Calculated properties

| formula | space group | system | functional | remark | result | measured |
|---|---|---|---|---|---|---|
| CdMgSSe | P3m1 | Ag substitutional on Cd (Ag_Cd), 1 in 9 | HSE06 | - | theoretical largest energy gap near the Fermi level 2.087 eV; theoretical ε(lowest unoccupied) − ε(highest occupied) 0.312 eV | - |
| Ba2LaNbO6 | C2/m | Cl substitutional on O (Cl_O) (5-fold site), 8.33% Cl | vdW-DF | - | theoretical largest energy gap near the Fermi level 3.009 eV; theoretical ε(lowest unoccupied) − ε(highest occupied) 0.000 eV | - |
| K3Au3Sb2 | R-3m | Ge substitutional on Sb (Ge_Sb), 1 in 8 | rVV10 | - | theoretical largest energy gap near the Fermi level 0.371 eV; theoretical ε(lowest unoccupied) − ε(highest occupied) 0.000 eV | - |
| ordered Mg0.75Zn0.25O | Pm-3m | - | vdW-DF-C09 | - | theoretical largest energy gap near the Fermi level 2.378 eV; theoretical ε(lowest unoccupied) − ε(highest occupied) 2.378 eV | - |
| Sn3GeSi2N8 | Pm | - | LAK | - | theoretical largest energy gap near the Fermi level 1.898 eV; theoretical ε(lowest unoccupied) − ε(highest occupied) 1.898 eV | - |
| ferroelectric lithium tantalate | R3c | neutral H interstitial defect (H_i), 40-atom cell | PBE | - | theoretical largest energy gap near the Fermi level 3.555 eV; theoretical ε(lowest unoccupied) − ε(highest occupied) 0.000 eV | undoped LiTaO3 (R3c): band gap = 4.7 eV |
| YNbO4 | P2/c | - | HSE06@PBE | - | theoretical largest energy gap near the Fermi level 5.404 eV; theoretical ε(lowest unoccupied) − ε(highest occupied) 5.404 eV | YNbO4 (monoclinic fergusonite, C2/c): band gap = 4.55 eV (powder, UV-vis diffuse reflectance) |
| wurtzite GaP | P63mc | C substituting for P, 1 in 18 | PBE | - | theoretical largest energy gap near the Fermi level 1.457 eV; theoretical ε(lowest unoccupied) − ε(highest occupied) 0.000 eV | GaP (wurtzite, P63mc): band gap = 2.13 eV (nanostructure, 4 K) |
| TiSiC2 | P3m1 | Sb substitutional on Si (Sb_Si) (site 1 of 2), 1 in 8 | HSE06 | - | theoretical largest energy gap near the Fermi level 1.617 eV; theoretical ε(lowest unoccupied) − ε(highest occupied) 0.000 eV | - |
| Cs4ZnCl6 | Im-3m | - | PBE+D3 | - | theoretical largest energy gap near the Fermi level 3.883 eV; theoretical ε(lowest unoccupied) − ε(highest occupied) 3.883 eV | - |
| MgZn2O3 | R3 | - | HSE06@PBE | - | theoretical largest energy gap near the Fermi level 3.319 eV; theoretical ε(lowest unoccupied) − ε(highest occupied) 3.319 eV | MgZn2O3 (alloy, P63mc): band gap = 3.99 eV (film, optical transmission) |
| Ga2AlP3 | P3m1 | neutral interstitial Al (Al_i), 24-atom cell | rSCAN | - | theoretical largest energy gap near the Fermi level 0.653 eV; theoretical ε(lowest unoccupied) − ε(highest occupied) 0.000 eV | - |
| HfSnO4 | Pmn21 | Pb substituting for Sn, 1 in 4 | HSE06@PBE | - | theoretical largest energy gap near the Fermi level 3.007 eV; theoretical ε(lowest unoccupied) − ε(highest occupied) 3.007 eV | - |
| Ga2S2Te | I41md | neutral S vacancy defect (Vac_S), 30-atom cell | HSE06@PBE | - | theoretical largest energy gap near the Fermi level 2.194 eV; theoretical ε(lowest unoccupied) − ε(highest occupied) 2.194 eV | - |
| ordered Ga0.75Al0.25As | Amm2 | neutral As vacancy defect (Vac_As) (next to 2 Al and 2 Ga), 32-atom cell | HSE06 | - | theoretical largest energy gap near the Fermi level 0.645 eV; theoretical ε(lowest unoccupied) − ε(highest occupied) 0.000 eV; cell spin magnetic moment 0.998 Bohr magnetons; max. atomic spin moment ms 0.072 Bohr magnetons | Ga0.75Al0.25As (alloy, F-43m): band gap = 1.81 eV (film, 300 K, direct, reflectivity) |
| monoclinic hafnia | - | - | LDA | - | theoretical largest energy gap near the Fermi level 3.822 eV; theoretical ε(lowest unoccupied) − ε(highest occupied) 3.822 eV | band gap = 6.0 eV (monoclinic, approximate) |
| ordered Cd0.8Zn0.2Te | Cm | neutral Te vacancy defect (Vac_Te) (site 2 of 5), 30-atom cell | HSE06@PBE | - | theoretical largest energy gap near the Fermi level 1.355 eV; theoretical ε(lowest unoccupied) − ε(highest occupied) 1.355 eV | Cd0.8Zn0.2Te (alloy, F-43m): optical gap = 1.57 eV (300 K, transmission cut-on energy, optical transmission) |
| In4AlAs5 | Cm | neutral In vacancy (site 2 of 4), 30-atom cell | r2SCAN | - | theoretical largest energy gap near the Fermi level 0.266 eV | - |
| Mo3SSe3Te2 | - | neutral Mo vacancy defect (Vac_Mo) (next to 2 S, 2 Se and 2 Te) in a sheet, 27-atom cell | HSE06@PBE | - | theoretical largest energy gap near the Fermi level 0.740 eV | - |
| xenotime yttrium phosphate | - | - | r2SCAN | - | theoretical largest energy gap near the Fermi level 6.590 eV; theoretical ε(lowest unoccupied) − ε(highest occupied) 6.590 eV | optical gap = 8.55 eV (powder, 7 K, exciton peak in VUV luminescence excitation spectrum) |
| Sc3InAlN5 | R3m | - | r2SCAN | - | theoretical largest energy gap near the Fermi level 1.280 eV; theoretical ε(lowest unoccupied) − ε(highest occupied) 1.280 eV | - |
| SiGe5N8 | R-3m | neutral N vacancy (next to 3 Ge and 1 Si), 28-atom cell | vdW-DF-cx | - | theoretical largest energy gap near the Fermi level 0.984 eV; theoretical ε(lowest unoccupied) − ε(highest occupied) 0.000 eV | - |
| ordered GaP0.75As0.25 | P3m1 | - | LDA | - | theoretical largest energy gap near the Fermi level 0.803 eV; theoretical ε(lowest unoccupied) − ε(highest occupied) 0.803 eV | GaP0.75As0.25 (alloy, F-43m): band gap = 2.12 eV (300 K, indirect, single-crystal epitaxial film, optical measurement) |
| aluminum nitride (AlN) | - | neutral N vacancy defect (Vac_N) in a sheet, 32-atom cell | HSE06+D3(BJ) | doubtful | theoretical largest energy gap near the Fermi level 3.309 eV | - |
| barium zinc oxysulfide (BaZnOS) | Cmcm | Sr substitutional on Ba (Sr_Ba), 1 in 8 | vdW-DF-cx | - | theoretical largest energy gap near the Fermi level 2.329 eV; theoretical ε(lowest unoccupied) − ε(highest occupied) 2.329 eV | undoped BaZnOS (Cmcm): band gap = 3.9 eV (powder, diffuse reflectance) |
| ordered Ga0.5Al0.5Bi | P1 | - | PBE0 | doubtful: the k-mesh, or the interpolation on it, may be too coarse | theoretical largest energy gap near the Fermi level 0.554 eV; theoretical ε(lowest unoccupied) − ε(highest occupied) 0.554 eV | - |
| W2Mo2S7Se | Cm | Sb substituting for W (site 2 of 2), 1 in 4 | HSEsol | - | theoretical largest energy gap near the Fermi level 0.274 eV; theoretical ε(lowest unoccupied) − ε(highest occupied) 0.000 eV | - |
| ordered CdS0.5Se0.5 | R3m | Br substitutional on S (Br_S), under +0.5% of biaxial strain in the (0001) plane ({111} on the underlying cubic axes), 1 in 7 | PBE | - | theoretical largest energy gap near the Fermi level 0.648 eV; theoretical ε(lowest unoccupied) − ε(highest occupied) 0.000 eV | - |
| Zn4SnSiO8 | I-4 | - | HSE06@PBE | - | theoretical largest energy gap near the Fermi level 3.636 eV; theoretical ε(lowest unoccupied) − ε(highest occupied) 3.636 eV | - |
| InAlO3 | R32 | N substituting for O (next to 2 Al and 2 In), 1 in 24 | PBEsol | - | theoretical largest energy gap near the Fermi level 1.482 eV; theoretical ε(lowest unoccupied) − ε(highest occupied) 0.528 eV | - |
| chalcopyrite CuInSe2 | I-42d | neutral Se vacancy, 32-atom cell | r2SCAN | - | theoretical largest energy gap near the Fermi level 0.423 eV; theoretical ε(lowest unoccupied) − ε(highest occupied) 0.423 eV | undoped CuInSe2 (I-42d): band gap = 1.04 eV (298 K) |
| wulfenite (lead molybdate) | I41/a | - | HSE03 | - | theoretical largest energy gap near the Fermi level 3.568 eV; theoretical ε(lowest unoccupied) − ε(highest occupied) 3.568 eV | - |